Computed values

Calculations on MgLa2SnO6 (R-3) with HSE06+BSE yield an index of refraction n at a wavelength of 589 nm accounting for electron-hole attraction of 2.110.
With HSE06+BSE, we obtain for orthorhombic BeSiN2 ((001) plane strained biaxially by +1.5%, remaining dimensions unchanged) an index of refraction n at a wavelength of 589 nm accounting for electron-hole attraction of 2.151.
Calculations on chalcopyrite CuAlS2 (I-42d) (+6.75% shear strain between [100] and [001]) with HSE06+BSE yield an index of refraction n at a wavelength of 589 nm accounting for electron-hole attraction of 2.579. Measurements on unstrained CuAlS2 (chalcopyrite, I-42d) find a refractive index of 2.4.
With HSE06+BSE, we obtain for BaCa2CdSi2O8 (P-3m1) an index of refraction n at a wavelength of 589 nm accounting for electron-hole attraction of 1.889.
Calculations on KNaBa2Br6 (R3) with HSE06+BSE yield an index of refraction n at a wavelength of 589 nm accounting for electron-hole attraction of 1.865.
With HSE06+BSE, we obtain for Ruddlesden-Popper Ba2ZrO4 (under +1.5% shear between [001] and [100]) an index of refraction n at a wavelength of 589 nm accounting for electron-hole attraction of 2.167.
With HSE06+BSE, we obtain for AgAlS2 (Pna2_1) (+3% [001] uniaxial strain) an index of refraction n at a wavelength of 589 nm accounting for electron-hole attraction of 2.532. In the lab, unstrained AgAlS2 (chalcopyrite, I-42d) shows a refractive index of 2.3.
With HSE06+BSE, we obtain for davemaoite (CaSiO3) (Pm-3m) (under 9 GPa pressure) an index of refraction n at a wavelength of 589 nm accounting for electron-hole attraction of 1.940. Experiment gives CaSiO3 (wollastonite, P-1) at ambient pressure a refractive index of 1.635 (single crystal, at 589 nm, mean index of biaxial crystal).
With HSE06+BSE, we obtain for C2MgN2Se2 (P2_1/c) (under 4.5 GPa pressure) an index of refraction n at a wavelength of 589 nm accounting for electron-hole attraction of 2.350.
With G0W0+BSE, we obtain for Mg2SnSi2O8 (C2/m) an index of refraction n at a wavelength of 589 nm accounting for electron-hole attraction of 1.810.
Calculations on langasite-type La3Ga5SnO14 ((0001) plane strained biaxially by -3%, remaining dimensions unchanged) with HSE06+BSE yield an index of refraction n at a wavelength of 589 nm accounting for electron-hole attraction of 1.987.
With G0W0+BSE, we obtain for 4H-SiC (under +1.5% shear between [1-100] and [11-20]) an index of refraction n at a wavelength of 589 nm accounting for electron-hole attraction of 2.683. In experiments on unstrained SiC (4H, P63mc), the refractive index is 2.6 (300 K, approximate, below the gap and above infrared absorption bands).
Calculations on BaSrInSbO6 (F-43m) (in the BaSrNiSbO6 lattice) with HSE06+BSE yield an index of refraction n at a wavelength of 589 nm accounting for electron-hole attraction of 1.983.
Calculations on BaCa3O4 (Cmmm) (under 1.5 GPa pressure) with HSE06+BSE yield an index of refraction n at a wavelength of 589 nm accounting for electron-hole attraction of 2.017.
Calculations on α-Ga2O3 (R-3c) ((10-10)-plane biaxial strain: -2.4%) with HSE06+BSE yield an index of refraction n at a wavelength of 589 nm accounting for electron-hole attraction of 1.988. Experiment gives Ga2O3 (R-3c) a refractive index of 2.01 (film, 269 nm, at 633 nm, spectroscopic ellipsometry).
Calculations on CaMgSn2O6 (Pmn21) with HSE06+BSE yield an index of refraction n at a wavelength of 589 nm accounting for electron-hole attraction of 2.028.
Calculations on Mg2Sb2O7 (P-1) with HSE06+BSE yield an index of refraction n at a wavelength of 589 nm accounting for electron-hole attraction of 1.965.
With HSE06+BSE, we obtain for Pb3Cl4Br2 (P-3m1) an index of refraction n at a wavelength of 589 nm accounting for electron-hole attraction of 2.420.
With HSE06+BSE, we obtain for CdSc2O4 (Fd-3m) (under 4 GPa pressure) an index of refraction n at a wavelength of 589 nm accounting for electron-hole attraction of 2.079.
Calculations on CaZrO3 (R-3c) with HSE06+BSE yield an index of refraction n at a wavelength of 589 nm accounting for electron-hole attraction of 2.108. In the lab, CaZrO3 (orthorhombic perovskite, Pnma) shows a refractive index of 2.05 (at 589 nm, least principal value).
Calculations on NaYbO2 (R-3m) with HSE06+BSE yield an index of refraction n at a wavelength of 589 nm accounting for electron-hole attraction of 1.973.
Calculations on wolframite-type GaTaO4 (P2/c) with HSE06+BSE yield an index of refraction n at a wavelength of 589 nm accounting for electron-hole attraction of 2.261.
Calculations on LiNbO3-type ZnGeO3 (R3c) (under 1.5 GPa pressure) with HSE06+BSE yield an index of refraction n at a wavelength of 589 nm accounting for electron-hole attraction of 2.043.
With HSE06+BSE, we obtain for Ba3Y4O9 (R3) (+2.4% biaxial strain in the (0001) plane) an index of refraction n at a wavelength of 589 nm accounting for electron-hole attraction of 2.086.